Calculated properties

formula; space group; case; method; remark; result; lab value
YNbO4; P21; (100) biaxial strain, ε = -1.6%; PBEsol; -; calculated lowest direct bandgap 2.695 eV; unstrained YNbO4 (C2/c): band gap = 4.4 eV (transmittance)
beta-FeB; Pnma; +2.25% [010] uniaxial strain, lateral dimensions fixed; PBE; -; "nearest-neighbor distance averaged over all atoms 1.975 Å; shortest B–neighbor distance in the first coordination shell 1.816 Å; maximum distance from B to its first-shell neighbors 1.816 Å"; -
ZrNb2MoN4; Cm; -; PBE; -; formation enthalpy -0.95 eV atom⁻¹; -
Pb2SbNbO6; Amm2; -1% biaxial strain in the (010) plane; PBE; -; mean atomic volume 19.0 Å³/atom; -
CoPd3Ni2Si3; I-4m2; at 12 GPa; r2SCAN; -; dilatation ΔV/V -5.870 %; -
Ti3VSi3Ge; Pm; -; PBEsol; -; density of states within about 0.2 eV of the Fermi energy 0.635 states/eV per atom; -
AuIn3Sn4; C2/m; -; PBE; -; formation enthalpy 0.03 eV atom⁻¹; -
Li4SiO4; Cmcm; -; PBEsol; -; "lowest q = 0 optical phonon frequency ν_opt (minus sign if imaginary) 94.45 cm-1; mean high-frequency relative permittivity 2.779; static refractive index n(0) averaged over directions 1.667"; Li4SiO4 (orthorhombic): refractive index = 1.6 (at 589 nm, single value)
ordered Zr0.5Ti0.5O2; Cmmm; uniaxial strain ∥ [001]: -1.5%; LDA; -; calculated lowest direct bandgap 2.330 eV; unstrained Zr0.5Ti0.5O2 (alloy, Pbcn): band gap = 3.65 eV (diffuse reflectance at room temperature)
ordered Ta0.5Nb0.5P; P3m1; -; r2SCAN; -; formation enthalpy -0.22 eV atom⁻¹; -
LaGa2N3; P-3m1; -; PBEsol; -; elastic tensor component C44 56.07 GPa; -
sphalerite ZnSe; -; -; PBEsol; -; "unit cell dimension a 5.635 Å; mass density 5.358 g/cm³; nearest-neighbor distance averaged over all atoms 2.440 Å"; a = 5.668 Å (300 K), density = 5.27 g/cm³ (zincblende)
Al3Fe; Pm-3m; (110) biaxial strain, ε = -2.4%; rev-vdW-DF2; doubtful; calculated Eg 0.00 eV; -
ordered ZnS0.2Se0.4Te0.4; R3m; uniaxial strain ∥ [11-20]: -1.2%; PBE; -; "E(ε) − E(0) 0.851 meV atom⁻¹; uniaxial stress (tension positive) -0.834 GPa"; -
GaB3P4; Cm; -; GFN1-xTB (tight binding); -; Debye temperature derived from elastic moduli 676.4 K; -
WSeTe; -; two-dimensional crystal, uniaxially strained by +6% along a shortest lattice vector; PET-OMat-S (machine-learned potential); -; "E(ε) − E(0) 25.84 meV atom⁻¹; uniaxial stress (tension positive) 3.609 N/m"; -